Calculated properties

According to DFT (LDA), cubic barium zirconate in Pm-3m (initially R3m) has a cell volume per atom of 14.3 Å³/atom. Experimentally, it has a volume of 14.73 Å³/atom (diffraction).

At the LAK level, PbZn5S3Se3 in Cm (remark: doubtful: it includes the strain energy of another functional's geometry) shows a ΔE_f of -0.86 eV atom⁻¹.

According to GLLB-SC, Al4P2AsSb in Pmm2 (pressure: 6 GPa) has a m_h* (harmonic average over directions) of 0.373 m_e.

At the DFT-PBE level, a 2D sheet of indium monosulfide shows an EA of 4.65 eV.

At the HSE06@PBE level, CsLiTa2O6 (cesium lithium tantalum oxide) in Fm-3m shows a calculated E_g of 3.90 eV.

According to SevenNet-0 (machine-learned potential), rhombohedral Sb in R-3m (remark: without LO-TO splitting) has a highest Γ-point phonon frequency of 136 cm-1. Measurements on Sb (R-3m) find a highest zone-centre phonon of 150.1 cm⁻¹ (rhombohedral beta-antimony, Raman microscopy).

At the DFT-PBEsol level, GaAlO3 (gallium aluminum oxide) in R32 (under biaxial strain of +2% in the (0001) plane) shows a cell volume per atom of 9.4 Å³/atom.

According to PBE0@PBE, rubidium tetrachloroplatinate in P4/mmm has a calculated E_g of 4.27 eV.

According to SCAN, HfTi2NiSi4 in Pm (+1.5% biaxial strain in the (100) plane) has a DOS within ~0.2 eV of E_F of 0.527 states/eV per atom.

At the DFT-PBE level, MoWO5 in Pmma shows a ΔE_f of -1.96 eV atom⁻¹.

According to DFT-PBE, Cs2BrI in P4/mmm (-1.5% (001) biaxial strain, out-of-plane dimension fixed) has a lowest zone-center optical phonon frequency (negative if imaginary) of 33.20 cm-1 and an average electronic part of the relative permittivity of 3.150.

According to GFN1-xTB (tight binding), Bi2Te3 in R-3m has a bulk modulus B_0 of 68 GPa. Measurements on Bi2Te3 (R-3m) find a bulk modulus of 32.5 GPa (alpha, rhombohedral tetradymite).